Calculated properties

At the PBEsol level, NiPSr in P$\bar{6}$m2, #187 (remark: without LO-TO splitting) shows a top zone-centre optical mode of 336 1/cm. At the rev-vdW-DF2 level, 3R-WS2 in R3m (+3.6% uniaxial strain along [11-20]) shows a volume of 18 A^3/atom. As measured, unstrained WS2 (R3m) has a volume of 17.74 Å³/atom (diffraction). According to PBEsol, Al$_2$Cu$_2$MgNiZr$_3$ in Amm2, #38 has a heat of formation of -0.4 eV per atom. At the SevenNet-0 (machine-learned potential) level, ordered Ba$_{0.5}$Sr$_{1.5}$CoPdN in Fmmm, #69 shows a heat of formation of -0.5 eV per atom. According to PBEsol, ordered W$_{0.5}$Mo$_{0.5}$Ge$_{0.5}$Si$_{1.5}$ in P4/mmm, #123 has a volume of 14 A^3/atom. According to r2SCAN, VCrPt4 in Pmmm (-1.5% uniaxial strain along [010]) (remark: doubtful) has a net magnetization of 0.2 μB/atom. According to PBEsol, lanthanum diarsenide in P2$_1$/m, #11 has a calculated band gap E$_g$ of 0.0 eV. According to PET-OMat-S (machine-learned potential), GeIrLaN in P4/nmm, #129 has a min. optical phonon freq. at Γ (imag. as negative) of 61.70 1/cm.